DFT results

According to MACE-MPA-0 (machine-learned potential), Zr2Nb2Cr6CoNi [P2/m, no. 10] has a formation energy per atom of -0.09 eV per atom.
At the MACE-MPA-0 (machine-learned potential) level, TaIrAgAl [F-43m, no. 216] shows a wavenumber of the lowest-lying optical phonon at the Brillouin zone centre (negative if imaginary) of 44.69 cm⁻¹.
According to r²SCAN, alpha-tantalum hemicarbide has a density of states within about 0.2 eV of the Fermi energy of 0.233 states/eV per atom, a Voigt–Reuss–Hill shear modulus of 149.9 GPa, an E_VRH of 379.9 GPa, an elastic modulus C11 of 491.0 GPa, an elastic modulus C12 of 173.8 GPa and an elastic modulus C13 of 145.9 GPa.
At the GGA-PBEsol level, CsRbK4Br6 [C2/m, no. 12] shows a calculated Eg (direct) of 4.256 eV.
According to GGA-PBEsol, BaNiCu2 [R3m, no. 160] (-1% biaxial strain in the (0001) plane) has a volume per atom of 19.6 Å^3/atom.
According to r2SCAN+rVV10, PtS2O8 [C2/m, no. 12] has a me* of 2.19 m_0.
Experiment gives FePt3 (Pm-3m) at ambient pressure a volume of 14.42 Å³/atom (diffraction). At the MEAM (force field) level, L12 FePt3 [Pm-3m] (at 7.5 GPa) (remark: not the ground state) shows a volume per atom of 13.8 Å^3/atom.
At the HSE12 level, V4CdO10 [Amm2, no. 38] (+1.5% uniaxial strain along [001], other dimensions held) shows a net magnetic moment μ of 0.13 μB/atom.
According to r²SCAN, TaSiC2 [Pmm2, no. 25] has a density of states within about 0.2 eV of the Fermi energy of 0.304 states/eV per atom and a ⟨vF⟩ of 4.545 10⁵ m/s.
According to SCAN+rVV10, PdAuAg2Sn6 [P2, no. 3] (remark: doubtful: it includes the strain energy of another functional's geometry) has a formation energy per atom of -0.05 eV per atom.
At the r²SCAN level, RbOsF6 [R-3m, no. 166] (remark: doubtful: two programs disagree under PBEsol) shows a formation energy per atom of -2.36 eV per atom.
At the PBEsol+DMFT level, PtAlNi [P3m1, no. 156] shows a maximum long-time d-shell magnetic moment in the paramagnetic phase of 0.226 μB, a largest equal-time local magnetic moment of any d shell of 1.006 μB and a quasiparticle mass enhancement 1/Z of 1.372.